Simulation summary

1. SrIrO4 in P2/c: DFT (r2SCAN) energy of formation -1.6 eV per atom
2. Mo2O5 in C2/c: r2SCAN+rVV10 energy of formation -2.1 eV per atom
3. Mn11Pb2As6 in P-3m1, trigonal: DFT (r2SCAN) energy of formation -0.3 eV per atom
4. Mg2CoSe3 in Imm2: r2SCAN+rVV10 energy of formation -1.0 eV per atom
5. ScCoGa in P-62m, hexagonal: DFT (r2SCAN) energy of formation -0.5 eV per atom
6. LaGaTeO6 in P-31c: DFT (r2SCAN) energy of formation -2.2 eV per atom
7. Ti2Zn3Si in P2/m, monoclinic: DFT (r2SCAN) energy of formation -0.4 eV per atom
8. YScZrO5 in Cmc2_1, orthorhombic: DFT (r2SCAN) energy of formation -3.8 eV per atom
9. Sc3GaO6 in Ia-3, cubic: r2SCAN+U energy of formation -3.5 eV per atom
10. Ag2InAs in Pmm2, orthorhombic: r2SCAN+rVV10 energy of formation -0.1 eV per atom
11. CaCdVO3Te in P2_1, monoclinic: DFT (r2SCAN) energy of formation -2.3 eV per atom
12. Mn2Fe3Ge in P4332: DFT (r2SCAN) energy of formation 0.0 eV per atom
13. Ga3S4 in R-3m, rhombohedral: r2SCAN+rVV10 energy of formation -0.7 eV per atom
14. Ca2TaCrC2N2 in P6_3/mmc, hexagonal: DFT (r2SCAN) energy of formation -0.7 eV per atom
15. Ga2N in P222_1, orthorhombic: DFT (r2SCAN) energy of formation -0.4 eV per atom
16. V33Cr3B16As6 in I4, tetragonal: DFT (r2SCAN) energy of formation -0.7 eV per atom
17. HfAlC in P4/nmm, tetragonal: DFT (r2SCAN) energy of formation -0.7 eV per atom
18. ZnAl2SnO6 in Pna2_1, orthorhombic: r2SCAN+rVV10 energy of formation -2.5 eV per atom
19. Mg3B20 in R3m, rhombohedral: DFT (r2SCAN) energy of formation 0.0 eV per atom
20. Mn2Ni3Ga in C2/m, monoclinic: OFR2 energy of formation -0.3 eV per atom
21. VGaSi2 in C2, monoclinic: DFT (r2SCAN) energy of formation -0.3 eV per atom
22. ordered Hf0.5Zr0.5SnO3 in P2_1/c, monoclinic: r2SCAN+rVV10 energy of formation -2.9 eV per atom
23. Ga2O in P-1, triclinic: DFT (r2SCAN) energy of formation -1.1 eV per atom [observed: Ga2O (phase not stated): formation enthalpy -85 kcal/mol (298 K)]
24. Bi3SbTe6 in C2/m, monoclinic: HSE06+D3 energy of formation -0.2 eV per atom
25. CsKCoH3 in Pnnm, orthorhombic: DFT (r2SCAN) energy of formation 0.0 eV per atom
26. Zn2Ti3O8 in P-4: DFT (r2SCAN) energy of formation -2.6 eV per atom
27. CrNbO5 in P2_1, monoclinic: r2SCAN+U+rVV10 energy of formation -2.3 eV per atom
28. Pm3Yb3TlPbN2 in R-3m, rhombohedral: r2SCAN+rVV10 energy of formation -1.1 eV per atom
29. bismuthinite (Bi2S3), spin polarization neglected: r2SCAN+rVV10 energy of formation -0.4 eV per atom [observed: Bi2S3 (Pnma): formation enthalpy -143.1 kJ/mol (298 K, tabulated standard enthalpy of formation)]
30. Mg2HfGeO6 in P-1, triclinic, spin polarization neglected: DFT (r2SCAN) energy of formation -2.9 eV per atom
31. BiRh3S6 in Pnma, orthorhombic: r2SCAN+rVV10 energy of formation -0.5 eV per atom
32. YZr2NbFe8 in P-4m2, tetragonal: r2SCAN+rVV10 energy of formation -0.1 eV per atom